{"formula": "In4Ga3As3Sb4", "sg": "P1", "case": "Te substituting for As (next to 4 In), 1 in 6", "xc": "DFT-HSE06", "calculated gap between filled and empty levels [eV]": 0.000}
{"formula": "Mn-Al compound MnAl12", "sg": "Im-3", "case": "Au-on-Al substitution, x_Au = 8.33%", "xc": "DFT (LDA)", "density of states within about 0.4 eV of the Fermi level [states/eV per atom]": 0.438}
{"formula": "Ir-Al compound Ir3Al4", "sg": "R-3m", "case": "(0001)-oriented surface, film thickness 20.2 Å", "xc": "DFT-HSE06", "work function [eV]": 4.6}
{"formula": "In3Ga3P4Sb2", "sg": "P1", "case": "neutral Sb-on-Ga antisite (next to 1 In, 1 P and 2 Sb), 36 atoms per supercell", "xc": "DFT-HSE06", "density of states within about 0.4 eV of the Fermi level [states/eV per atom]": 0.025}
{"formula": "Ag4In5", "sg": "C2/m", "case": "Ga substituting for In (10-fold site), 1 in 15", "xc": "PET-OMAD-S (machine-learned potential)", "substitution energy [eV]": 0.0}
{"formula": "Sr-Y-Ni-Ga compound SrY2Ni4Ga2", "sg": "C2/m", "xc": "DFT-r2SCAN", "lattice constant a [Å]": 10.33, "lattice constant b [Å]": 4.104, "lattice constant c [Å]": 7.983}
{"formula": "MoTlOI4", "sg": "C2", "case": "sheet, 1 layer", "xc": "TASK", "remark": "not the ground state", "ionization potential [eV]": 6.0}
{"formula": "Ba-Ag-Bi compound BaAgBi", "sg": "P-6m2", "case": "neutral Kr in an interstitial position, 24 atoms per supercell", "xc": "r²SCAN+SOC", "density of states within about 0.4 eV of the Fermi level [states/eV per atom]": 0.207}
{"formula": "wolframite-type ScTaO4", "sg": "P2/c", "case": "Al substituting for Sc, 1 in 4", "xc": "DFT-HSE06", "substitution energy [eV]": 2.3}
{"formula": "Pt6Ni2Al", "case": "(001) film, about 8 Å thick (on the ordered crystal's own axes), with Pd for the outermost Pt", "xc": "rMS-RPBEl", "remark": "doubtful", "work function [eV]": 4.4}
{"formula": "CsScCdBr6 (cesium scandium cadmium bromide)", "sg": "P312", "case": "(11-20)-oriented surface, film thickness 14.0 Å", "xc": "DFT-r2SCAN", "ionization potential [eV]": 7.1}
{"formula": "Au-Ag-Sn compound Au3Ag2Sn3", "sg": "P63/mcm", "case": "(10-11)-oriented surface, film thickness 11.2 Å", "xc": "HISS", "remark": "doubtful: it includes the strain energy of another functional's geometry", "surface energy [J/m²]": 0.6}
{"formula": "ordered In0.25Ga0.75As0.25Sb0.75", "sg": "Pmm2", "case": "neutral In vacancy, 32-atom supercell, referenced to the pure elements", "xc": "DFT-r2SCAN", "defect formation energy [eV]": 2.4}
{"formula": "Ge3Bi2Te6", "sg": "Cm", "case": "I substituting for Te (site 4 of 6), 1 in 18", "xc": "SG4", "density of states within about 0.4 eV of the Fermi level [states/eV per atom]": 0.317}
{"formula": "Ca2LaRuO6 (calcium lanthanum ruthenium oxide)", "sg": "R-3", "case": "Re-on-Ru substitution, on 1 of 4 sublattice sites", "xc": "DFT-PBEsol", "remark": "doubtful", "net spin moment of the cell [μB]": 7.001}
{"formula": "GeBi4S7", "sg": "Cm", "case": "neutral Ge-on-S antisite (site 5 of 7), 36-atom cell, from the pure elements", "xc": "rVV10", "defect formation energy [eV]": 2.4}
{"formula": "Ag3PSe4", "sg": "Pmn21", "case": "In-on-Ag substitution (site 2 of 2), on 1 of 12 sublattice sites", "xc": "DFT (LDA)", "calculated widest gap near the Fermi level [eV]": 0.689, "calculated gap between filled and empty levels [eV]": 0.689}
{"formula": "Cs4O5At", "sg": "I4", "case": "F-on-O substitution (site 2 of 2), on 1 of 15 sublattice sites", "xc": "DFT (LDA)", "remark": "doubtful: it includes the strain energy of another functional's geometry", "substitution energy [eV]": -3.5}
{"formula": "Zr-Pt-Ag compound ZrPt6Ag", "sg": "P4/mmm", "xc": "DFT-r2SCAN", "lattice constant a [Å]": 3.994, "lattice constant c [Å]": 7.997}
{"formula": "HfMoSb (hafnium molybdenum antimonide)", "sg": "I4/mmm", "xc": "DFT-r2SCAN", "energy of formation [eV per atom]": -0.4}
{"formula": "Fe8Al2Si (iron aluminum silicide)", "sg": "C2/m", "xc": "PBEsol+DMFT", "largest lasting moment of a d shell in the paramagnet [μB]": 1.799, "largest instantaneous moment of a d shell [μB]": 2.304}
{"formula": "dihafnium silicide", "sg": "I4/mcm", "case": "Ta-on-Hf substitution, on 1 of 16 sublattice sites", "xc": "DFT-PBEsol", "density of states within about 0.4 eV of the Fermi level [states/eV per atom]": 0.437}
{"formula": "GaAl5PAs5", "sg": "Pmm2", "case": "neutral Al-on-As antisite (site 5 of 5), 24-atom cell, from the pure elements", "xc": "DFT-r2SCAN", "defect formation energy [eV]": 4.0}
{"formula": "InGa3Sb4", "sg": "P3m1", "case": "Cd substituting for In, 1 in 4", "xc": "DFT-r2SCAN", "lattice constant a [Å]": 4.373, "lattice constant c [Å]": 14.60, "mean distance from the doped site to its 4 nearest neighbours [Å]": 2.760, "change in volume per atom [%]": -1.055}
{"formula": "scheelite-type scandium vanadate(001) surface", "sg": "I41/a", "case": "film thickness 5.3 Å", "xc": "DFT-PBEsol", "calculated smallest direct gap [eV]": 2.943, "lab value": "bulk ScVO4 (I41/amd): optical gap = 3.49 eV (77 K, lowest band of the luminescence excitation spectrum)"}
{"formula": "Ba2AgAuAs2 (barium silver gold arsenide)", "sg": "P-6m2", "case": "(11-20)-oriented surface, film thickness 9.1 Å", "xc": "DFT-HSE06", "calculated band gap [eV]": 0.9}
{"formula": "Cd3S2Se(010) surface", "sg": "Cc", "case": "film thickness 7.3 Å", "xc": "DFT-PBEsol", "electron affinity [eV]": 4.4}
{"formula": "Ti2FeCoSb2", "sg": "I-42d", "case": "neutral Fe-on-Co antisite, 24-atom cell", "xc": "vdW-DF2", "density of states within about 0.4 eV of the Fermi level [states/eV per atom]": 0.765, "spin polarisation near the Fermi level [%]": -48.78, "net spin moment of the cell [μB]": 4.844, "largest spin moment on one atom [μB]": 1.445}
{"formula": "hafnium nitride", "sg": "P63/mmc", "xc": "DFT-PBEsol", "energy of formation [eV per atom]": -1.9, "lab value": "HfN (Fm-3m): formation enthalpy = -368.84 kJ/mol (298 K)"}
{"formula": "Ta5WC6 (tantalum tungsten carbide)", "sg": "C2/m", "case": "neutral Ta vacancy (site 3 of 3), 36 atoms per supercell", "xc": "BLYP", "density of states within about 0.4 eV of the Fermi level [states/eV per atom]": 0.277}
{"formula": "Al6PAs5(100) surface", "sg": "C2", "case": "film thickness 6.0 Å", "xc": "DFT-PBEsol", "electron affinity [eV]": 5.2}
{"formula": "ordered BeHg0.5Zn0.5TeSe", "sg": "Cm", "xc": "DFT-r2SCAN", "energy of formation [eV per atom]": -0.5}